| Compound | Symmetry | System | lab value | Method | Remark | Result |
|---|---|---|---|---|---|---|
| Mg₃CdO₄ | #44 | - | - | r²SCAN | doubtful: two programs disagree under PBEsol | mean lattice thermal conductivity at 300 K 10.59 W/(m K); mean lattice thermal conductivity at 300 K with a single isotope of each element 10.82 W/(m K) |
| Sb₂SO₆ | #15 | - | - | PBEsol | - | theoretical band gap 2.81 eV |
| NaK₂I₃ | #139 | - | - | TM | - | formation energy -1.60 eV per atom |
| Pb₃ZnSTe₂Se | #6 | - | - | PBEsol | - | bulk modulus 32 GPa |
| SiSe₂ | #92 | - | SiSe2 (Ibam): volume = 28.25 Å³/atom (diffraction) | OFR2 | - | volume 21.0 Å³ per atom |
| W₃Ta₄Mo₅ | #44 | - | - | r²SCAN | - | theoretical band gap 0.00 eV |
| MoRu₂Ni | #123 | - | - | MACE-MPA-0 (machine-learned potential) | - | bulk modulus 288 GPa |
| Fe2P-type Pt₂Ge | - | - | - | HSE06 | doubtful: it includes the strain energy of another functional's geometry | formation energy -0.54 eV per atom |
| CaMg | #221 | keeping the CaZn lattice | - | BEEF-vdW | without LO-TO splitting | highest zone-center phonon 259 cm⁻¹ |
| TiMo₂Pt₂Al₃ | #99 | - | - | HISS+SOC | - | theoretical band gap 0.00 eV |
| PbRuTeO₆ | #149 | 5 GPa | - | HSE06 | - | change in volume -4.726 % |
| LiAlC | #216 | - | - | PET-OMat-S+D3(BJ) (machine-learned potential) | - | bulk modulus 141 GPa |
| Zn₂SnSiSb₂P₂ | #1 | - | - | PET-MAD-S 1.6 (machine-learned potential) | - | formation energy -0.16 eV per atom |
| Mg2Pd2Zn | Immm | - | - | HSE06 | - | theoretical band gap 0.00 eV |
| damiaoite (PtIn₂) | - | sheared by +1.5% between the [110] and [001] axes | - | HSE06 | - | density of states within about 0.2 eV of the Fermi level 0.331 states/eV per atom; mean Fermi velocity 13.18 10⁵ m/s; energy relative to the unstrained cell 0.631 meV/atom; shear stress 0.706 GPa |
| Hf3TiN4 | Pmm2 | - | - | PBEsol | - | density of states within about 0.2 eV of the Fermi level 0.286 states/eV per atom |